According to r2SCAN+rVV10, ZnCdHg₂S₄ (I4̄) (temperature: 300) has a phonon thermal conductivity along the c axis at room temperature from r2SCAN Boltzmann transport calculations of 0.67 W/m-K.

According to DFT (r2SCAN), CdCu₂SiS₄ (I4̄2m) (temperature: 300) has a phonon thermal conductivity along the c axis at room temperature from r2SCAN Boltzmann transport calculations of 3.39 W/m-K.

At the r2SCAN+rVV10 level, CaBi2Se4 (R-3m) shows a phonon thermal conductivity along the c axis at room temperature from r2SCAN Boltzmann transport calculations of 0.93 W/m-K, a r2SCAN BTE mean free path Λ50 at 50% thermal conductivity accumulation at room temperature of 24.3 nm, a lattice contribution to the thermal conductivity at room temperature (directional average, single isotope per element, r2SCAN + BTE) of 2.43 W/m-K and a fractional four-phonon contribution to the inverse lifetime of heat-carrying phonons at room temperature from Boltzmann transport theory at the r2SCAN level of 7.5 %.

At the DFT (r2SCAN) level, MgAg₂SiSe₄ (I4̄) (temperature: 300) shows a phonon thermal conductivity along the c axis at room temperature from r2SCAN Boltzmann transport calculations of 0.46 W/m-K.

At the DFT (r2SCAN) level, Mg₂SbN₃ (C2/m) (temperature: 300) shows a phonon thermal conductivity along the c axis at room temperature from r2SCAN Boltzmann transport calculations of 13.23 W/m-K.

According to DFT (r2SCAN), MgBe2Se3 (Cmc21) (temperature: 300) has a phonon thermal conductivity along the c axis at room temperature from r2SCAN Boltzmann transport calculations of 21.14 W/m-K.

At the DFT (r2SCAN) level, Be₄Te₃Se (I4̄2m) (temperature: 300) shows a phonon thermal conductivity along the c axis at room temperature from r2SCAN Boltzmann transport calculations of 39.13 W/m-K.

At the r2SCAN+rVV10 level, Sn₂CdMgP₄ (I4̄) (temperature: 300) shows a phonon thermal conductivity along the c axis at room temperature from r2SCAN Boltzmann transport calculations of 14.53 W/m-K.

At the DFT (r2SCAN) level, AlScCO (R3̄m) (temperature: 300) shows a phonon thermal conductivity along the c axis at room temperature from r2SCAN Boltzmann transport calculations of 16.83 W/m-K.

According to DFT (r2SCAN), Al₃GaN₄ (Pmn2₁) (temperature: 300) has a phonon thermal conductivity along the c axis at room temperature from r2SCAN Boltzmann transport calculations of 127.17 W/m-K.

At the DFT (r2SCAN) level, Zn₂MgTe₃ (Imm2) (temperature: 300) shows a phonon thermal conductivity along the c axis at room temperature from r2SCAN Boltzmann transport calculations of 13.09 W/m-K.

At the DFT (r2SCAN) level, wurtzite gallium(III) phosphide (temperature: 300, grain: 1) shows a phonon thermal conductivity along the c axis at room temperature from r2SCAN Boltzmann transport calculations of 103.81 W/m-K. In the lab, GaP (F-43m) shows a thermal conductivity of 77 W/(m K) (300 K, handbook value).

According to r2SCAN+rVV10, Ga5P3Se3 (Cc) (temperature: 300, grain: 20) has a phonon thermal conductivity along the c axis at room temperature from r2SCAN Boltzmann transport calculations of 11.19 W/m-K.

At the r2SCAN+rVV10 level, Sb₂TeSe₂ (C2/m) shows a phonon thermal conductivity along the c axis at room temperature from r2SCAN Boltzmann transport calculations of 0.85 W/m-K, a lattice contribution to the thermal conductivity at room temperature (directional average, single isotope per element, r2SCAN + BTE) of 0.95 W/m-K and a fractional four-phonon contribution to the inverse lifetime of heat-carrying phonons at room temperature from Boltzmann transport theory at the r2SCAN level of 8.3 %.

At the DFT (r2SCAN) level, BeZn₃S₄ (I4̄2m) (temperature: 300) shows a phonon thermal conductivity along the c axis at room temperature from r2SCAN Boltzmann transport calculations of 19.63 W/m-K and a r2SCAN isotope effect P = (κ_pure − κ_nat)/κ_nat on the lattice thermal conductivity at room temperature of 6.33 %.

According to DFT (r2SCAN), SnCa₃Te₄ (R3̄m) (temperature: 300) has a phonon thermal conductivity along the c axis at room temperature from r2SCAN Boltzmann transport calculations of 1.96 W/m-K.

At the r2SCAN+rVV10 level, ZrOTe (P4/nmm) shows a phonon thermal conductivity along the c axis at room temperature from r2SCAN Boltzmann transport calculations of 2.09 W/m-K, a r2SCAN BTE mean free path Λ50 at 50% thermal conductivity accumulation at room temperature of 56.8 nm and a fractional four-phonon contribution to the inverse lifetime of heat-carrying phonons at room temperature from Boltzmann transport theory at the r2SCAN level of 4.0 %.

At the DFT (r2SCAN) level, MoYN₂ (P1̄) (temperature: 300, grain: 20) shows a phonon thermal conductivity along the c axis at room temperature from r2SCAN Boltzmann transport calculations of 15.22 W/m-K.

At the DFT (r2SCAN) level, TaMgLaCaO₆ (P2₁) (temperature: 300) shows a phonon thermal conductivity along the c axis at room temperature from r2SCAN Boltzmann transport calculations of 3.67 W/m-K.

According to DFT (r2SCAN), copper selenophosphate (I4̄2m) (temperature: 300) has a phonon thermal conductivity along the c axis at room temperature from r2SCAN Boltzmann transport calculations of 3.13 W/m-K.

At the r2SCAN+rVV10 level, ZnMg₃Te₄ (I4̄2m) (temperature: 300) shows a phonon thermal conductivity along the c axis at room temperature from r2SCAN Boltzmann transport calculations of 10.94 W/m-K.

At the r2SCAN+rVV10 level, Mg2CdZnS4 (Pmn21) (temperature: 300) shows a phonon thermal conductivity along the c axis at room temperature from r2SCAN Boltzmann transport calculations of 7.54 W/m-K.

At the DFT (r2SCAN) level, InMg₂AgS₄ (Cm) shows a phonon thermal conductivity along the c axis at room temperature from r2SCAN Boltzmann transport calculations of 1.72 W/m-K.

According to DFT (r2SCAN), defect chalcopyrite zinc gallium telluride (I4̄) (temperature: 300) has a phonon thermal conductivity along the c axis at room temperature from r2SCAN Boltzmann transport calculations of 6.22 W/m-K.